Simulation summary

Ba2Pd3P3 (Immm)
functional: hybrid DFT (HSE06)
calculated band-gap energy: 0.00 eV

orthorhombic IrCr2SbO8 (Cmmm), uniaxially strained by +0.75% along [001]
functional: DFT (r2SCAN)
remark: doubtful
cell volume per atom: 10.5 Å³/atom

hexagonal YbAu3B2 (P6/mmm)
functional: MACE-MPA-0 (machine-learned potential)
remark: doubtful: it relaxed to a cell whose proportions differ from the given one's by over 8%
bulk modulus B_0: 117 GPa

NiWO4 (P2/c), +1.5% uniaxial strain along [010]
functional: DFT-PBEsol
largest local magnetic moment (spin contribution): 1.510 μB
E(ε) − E(0): 1.248 meV per atom
longitudinal stress in uniaxial tension (+) or compression (−): 2.717 GPa
experiment: unstrained NiWO4 (P2/c): ordered moment = 2.25 μB (single crystal, for Ni, single-crystal neutron diffraction)

CdNb2O6 (C2/m), -1.2% biaxial strain in the (001) plane
functional: DFT (LDA)
calculated band-gap energy: 3.07 eV

rhombohedral CaAlSbS (R3m)
functional: TASK
CBM effective mass: 0.39 m_e

orthorhombic ordered Hf0.25Ti0.75Si (Pmmm), uniaxially strained by -3% along [100]
functional: rSCAN
DOS within ~0.2 eV of E_F: 0.556 states/eV per atom

rhombohedral Ir3Al3Si (R-3m)
functional: DFT (r2SCAN)
formation energy per atom: -0.73 eV per atom

orthorhombic Al4InP2Sb3 (Imm2)
functional: WC
CBM effective mass: 0.38 m_e

monoclinic Cu3AsS4 (Pm)
functional: DFT (LDA)
DOS within ~0.2 eV of E_F: 0.454 states/eV per atom

BaSr2RuSb2O6 (P3m1), +1% biaxial strain in the (0001) plane
functional: OFR2
DOS within ~0.4 eV of E_F: 0.342 states/eV per atom

monoclinic C6H8N2O2 (P2_1/c)
functional: rVV10
calculated E_g^dir: 2.174 eV

trigonal Al3SbAs2 (P-3m1), P3m1 ordering, 33% unlike pairs
functional: DFT (r2SCAN)
cell volume per atom: 19.9 Å³/atom

tetragonal ordered Sn0.5Si0.5As (I-42d)
functional: DFT-PBEsol
cell volume per atom: 23.2 Å³/atom

tetragonal MgZr2Pt9 (P4/mmm)
functional: hybrid DFT (HSE06)
formation energy per atom: -1.08 eV per atom

trigonal WCrSi4C6 (P3m1)
functional: hybrid DFT (HSE06)
net spin moment: 0.18 Bohr magnetons per atom

hexagonal SrNiO3 (P63/mmc)
functional: hybrid DFT (HSE06)
calculated E_g^dir: 3.324 eV

triclinic La4PdPt3Si4 (P1), ordered, space group Cm
functional: DFT-PBEsol
cell volume per atom: 21.6 Å³/atom

monoclinic Ga7AlAs2Sb6 (Pm), biaxially strained by +0.8% in the (001) plane
functional: hybrid DFT (HSE06)
calculated band-gap energy: 0.40 eV

Zr6O2N (P-31m), on the lattice of Zr6C2N
functional: OFR2
DOS within ~0.2 eV of E_F: 0.509 states/eV per atom

trigonal CdHgZn4S6 (P3m1)
functional: DFT-PBEsol
cell volume per atom: 21.1 Å³/atom

cubic PdCu4Ag (F-43m)
functional: DFT (r2SCAN)
cell volume per atom: 13.1 Å³/atom

monoclinic ordered NbTe1.75Se0.25 (Cm)
functional: r²SCAN+rVV10
Nb-site bond length averaged over the 6 nearest neighbours: 2.780 Å

trigonal HfNb3Si2C6 (P3m1)
functional: PET-MAD-S 1.6 (machine-learned potential)
arithmetic mean of the Voigt and Reuss shear moduli: 91.32 GPa
E_VRH: 235.6 GPa
second-order elastic constant C11: 314.8 GPa
second-order elastic constant C12: 98.72 GPa
second-order elastic constant C13: 133.6 GPa
second-order elastic constant C33: 325.5 GPa